Simulation summary

## Cs4ZnAs2 [R-3m]
DFT-HSE06 results
theoretical minimum direct band gap: 1.60 eV

## La₃Sn₂I [C2/m]
DFT-PBE results
enthalpy of formation: -0.92 eV atom⁻¹

## Ba₂Mn₂CP₂ [C2/m]
DFT-r2SCAN results
enthalpy of formation: -0.77 eV atom⁻¹

## LiBO₂ [Pna2₁]
DFT-r2SCAN results
ion-clamped dielectric constant (r²SCAN): 2.80

## rhombohedral NdOF [R3̄m]
DFT-PBE results
cell volume per atom: 15.3 A^3/atom
experiment: volume 14.74 Å³/atom (diffraction)

## LuOBr [Pmmn]
GW (G0W0@r2SCAN) results
theoretical energy gap: 6.88 eV

## Na₂ZnGeO₄ [Pc]
DFT-HSE06 results
theoretical minimum direct band gap: 4.62 eV
volumetric mass density: 3.84 g/cm3
energy above the lowest-energy combination of other phases: -25 meV/atom

## Fe(OH)₃ [R3̄]
DFT-HSE06 results
maximum atomic magnetic moment μ_max: 4.08 μB
volume magnetization μ_0M: 0.00 T

## CoFeCrO₄ [Imma]
r2SCAN+U results
volumetric mass density: 5.17 g/cm3
energy above the lowest-energy combination of other phases: 10 meV/atom

## MnFe₄O₈ [C2/m]
r2SCAN+U results
enthalpy of formation: -1.65 eV atom⁻¹

## LuAuTe₂ [C2/m]
DFT-HSE06 results
theoretical energy gap: 1.37 eV

## TlLuO₂ [P6₃/mmc]
r2SCANh results
theoretical minimum direct band gap: 2.19 eV
volumetric mass density: 10.65 g/cm3

## Y₂Ni₁₇ [R3̄m]
DFT-PBE results
net spin moment: 0.37 μB per atom
experiment: Y2Ni17 (P63/mmc): saturation moment per atom 0.26 μB

## LiBaBiS₃ [Cmcm]
DFT-PBE results
theoretical minimum direct band gap: 1.80 eV

## LuYAl₂O₆ [P2₁/m]
DFT-r2SCAN results
enthalpy of formation: -3.62 eV atom⁻¹

## GeAs [I4mm]
r2SCAN+rVV10 results
cell volume per atom: 20.1 A^3/atom

## CeAcSc2O6 [Pmc21]
r2SCAN+U results
enthalpy of formation: -3.90 eV atom⁻¹

## YCuZnAs₂ [P3m1]
r2SCAN+rVV10 results
cell volume per atom: 19.2 A^3/atom

## CoCl [Fm3̄m]
r2SCAN+rVV10 results
theoretical energy gap: 1.18 eV

## CdTe [P-3m1]
r2SCAN+rVV10 results
theoretical minimum direct band gap: 1.21 eV
experiment: CdTe (F-43m): band gap 1.45 eV (bulk)

## RbLaHf2O6 [Cmmm], no spin
r2SCAN+rVV10 results
enthalpy of formation: -3.57 eV atom⁻¹

## CaMnO₃ [R3̄c]
DFT-HSE06 results
theoretical energy gap: 2.53 eV
experiment: CaMnO3 (Pnma): band gap 1.55 eV (onset of optical conductivity)

## Li₄Cr₂TcO₇ [Cm]
r2SCAN+rVV10 results
volumetric mass density: 4.68 g/cm3
energy above the lowest-energy combination of other phases: 21 meV/atom
cohesive energy per atom: 5.16 eV atom⁻¹

## V2F5 [C2/c]
DFT-r2SCAN results
enthalpy of formation: -3.14 eV atom⁻¹

## TaSeBr [P1̄], spin-restricted
DFT-r2SCAN results
enthalpy of formation: -0.95 eV atom⁻¹

## TiVCl2F4 [P1]
r2SCAN+U results
enthalpy of formation: -2.77 eV atom⁻¹

## In2TeS [Cm]
r2SCAN+rVV10 results
volumetric mass density: 5.11 g/cm3
cohesive energy per atom: 3.26 eV atom⁻¹

## LaCu₂As₂ [I4/mmm]
DFT-r2SCAN results
theoretical energy gap: 0.00 eV

## Ti₂TcSn [Fm3̄m]
DFT-r2SCAN results
net spin moment: 0.14 μB per atom

## BeFe(BF4)F3 [P1]
r2SCAN+U results
cell volume per atom: 13.8 A^3/atom

## CrOCl [Pmmn]
DFT-r2SCAN results
enthalpy of formation: -2.01 eV atom⁻¹
experiment: formation enthalpy -139 kcal/mol

## ThAlSi [P6̄m2]
DFT-r2SCAN results
net spin moment: 0.00 μB per atom